Crystal & Symmetry & Case & Theory & Remark & Result & measured \\
\hline
wurtzite silver iodide & - & - & PET-OMAD-S (machine-learned potential) & - & volume 33.8 Å^3/atom & volume 34.03 Å³/atom (diffraction) \\
cubic AsCu$_3$S$_4$ & P$\bar{4}$3m, cubic & - & HSE06 hybrid DFT & - & computed VBM–CBM gap 0.00 eV & AsCu3S4 (phase not stated): band gap 1.24 eV (298 K) \\
ordered Ba0.5Ca0.5WO4 & I-4, tetragonal & 5 GPa & r2SCAN meta-GGA & doubtful & electron band mass 2.13 m₀ & - \\
ReWSe2Te2 & P-6m2 & - & rev-vdW-DF2 & - & ΔE$_f$ -0.06 eV per atom & - \\
ZrSiO4 & Cmmm & - & DFT (PBE) & - & ΔE$_f$ -2.83 eV per atom & ZrSiO4 (phase not stated): formation enthalpy -2033.4 kJ/mol (298 K) \\
hexagonal beryllium & P6$_3$/mmc, hexagonal & - & DFT (PBE) & doubtful & electronic density of states near the Fermi level (within about 0.2 eV) 0.060 states/eV per atom & - \\
cubic Ga$_2$LiPd & Fm$\bar{3}$m, cubic & - & DFT-LDA & - & lowest zone-centre optic mode frequency (negative when imaginary) 151.1 cm^-1 & - \\
B2Al4AsPSb4 & P3m1 & - & PET-OMAD-S+D3(BJ) (machine-learned potential) & without LO-TO splitting & highest Γ-point phonon frequency 592 cm^-1 & - \\